Simulation summary

antifluorite Rb2O [Fm-3m], (211) surface by r²SCAN => specific surface energy 0.30 J m⁻²
monoclinic Ca3Al2As4 [C2/c, #15] by GGA-PBEsol => shallow-donor binding energy in the hydrogenic effective-mass approximation 72.7 meV, effective donor Bohr radius aD 5.2 Å, total (electronic + ionic) dielectric constant ε0 for screening of a point charge 19.0
monoclinic Bi2WO4(TeO3)2 [C2/c, #15] by HSE => calculated band gap 3.92 eV
stillwellite-type LaGeBO5 [P31, #144] by r²SCAN => E_f -2.77 eV atom⁻¹
Ta2NiRh5 [Pbam] by r²SCAN, from the Fermi surface => directionally averaged Drude plasma energy 3.86 eV
monoclinic Lu2ZrO5 [C2/c, #15] by DD-RSH-CAM with spin-orbit coupling => calculated lowest direct band-to-band transition energy minus band gap in DD-RSH-CAM 0.09 eV
tetragonal CuGaSnS4 [I-4, #82] by r²SCAN+rVV10 => elastic shear modulus 27 GPa, Young's modulus of elasticity 68 GPa
hexagonal Dy2O3 by r²SCAN => elastic shear modulus 55 GPa, Young's modulus of elasticity 147 GPa [lab value: Dy2O3 (Ia-3): shear modulus = 65 GPa (ceramic, 298 K, extrapolated to zero porosity), Young's modulus = 170 GPa (nonporous)]
monoclinic AgC3O5N5 [P21/c, #14] by r²SCAN => atomic volume 12.8 Å³ per atom
monoclinic Ca2Zr3O8 [C2/m, #12] by r²SCAN => density ρ 4.30 g/cm3, E_compound − E_competing phases 59 meV atom⁻¹, cohesion energy 6.95 eV atom⁻¹
CaGe4O9 [C2] by HSE06 with spin-orbit coupling where it matters, over all directions => CBM effective mass 0.37 m0
orthorhombic Au5ZnGa [Cmcm, #63] by r²SCAN => elastic shear modulus 21 GPa, Young's modulus of elasticity 59 GPa
hexagonal NaPO3NH3 [P63, #173] by r²SCAN => atomic volume 9.5 Å³ per atom
LiHoW2O8 [C2/c] by r²SCAN => atomic volume 11.6 Å³ per atom
Zr4Cu2In5 [P2/m], (001) surface by r²SCAN => E_vac − EF 4.20 eV
(311) cubic Zr3Cu3O surface [Fd-3m, #227] by r²SCAN => specific surface energy 1.79 J m⁻²
orthorhombic Y2Au [Pnma, #62] by r²SCAN => calculated band gap 0.00 eV
GdInO3 [P63cm] by r²SCAN+rVV10 => atomic volume 14.3 Å³ per atom [lab value: volume = 14.27 Å³/atom (273 K, diffraction)]
(11-20) trigonal SrZn2P2 surface [P-3m1, #164] by the study of adsorption in HSE06 (starting from r²SCAN's structures) => DFT-HSE06 adsorption energy of atomic oxygen 0.28 eV, DFT-HSE06 adsorption energy of atomic sulfur -0.75 eV, HSE06 adsorption energy of O relative to that of S 1.032 eV
orthorhombic Sr2CdBi2 [Cmc21, #36] by r²SCAN+rVV10 => E_f -0.89 eV atom⁻¹
(001) tetragonal ZrMoN surface [P4/nmm, #129] by RPBE => Ead of N using RPBE 1.47 eV
monoclinic Ta4BS5 [C2/m, #12] by r²SCAN => net magnetic moment μ 0.00 μ_B/atom
orthorhombic MoI2 [Cmce, #64] by r²SCAN+rVV10 => elastic shear modulus 10 GPa, Young's modulus of elasticity 24 GPa
(001) monoclinic Sr3Cu2Ga3 surface [C2/m, #12] by r²SCAN => specific surface energy 0.66 J m⁻²
Cu2BeGeTe4 [I-42m] by HSE06+D3 => E_f -0.18 eV atom⁻¹
(010) monoclinic MnWO4 surface [P2/c, #13] by r²SCAN (remark: on (010), next to O and W) => H2 dissociated-state energy with the fragments next to each other (r2SCAN meta-GGA) 1.32 eV
cubic HgGa2O4 [Fd-3m, #227] by r²SCAN => atomic volume 11.8 Å³ per atom
Nb5Te4 [I4/m] by r²SCAN+rVV10 => atomic volume 21.9 Å³ per atom [lab value: volume = 21.63 Å³/atom (diffraction)]
monoclinic TiAs2O7 [C2/c, #15] by r²SCAN => E_f -1.88 eV atom⁻¹
orthorhombic Rb3Sb2Cl9 [Pnma, #62] by HSE => calculated band gap 3.00 eV
(11-23) rhombohedral BiScO3 surface [R3c, #161] by r²SCAN => specific surface energy 1.09 J m⁻²
(11-1) monoclinic Li2In2SiS6 surface [Cc, #9] by r²SCAN (remark: may be polar) => specific surface energy 0.45 J m⁻²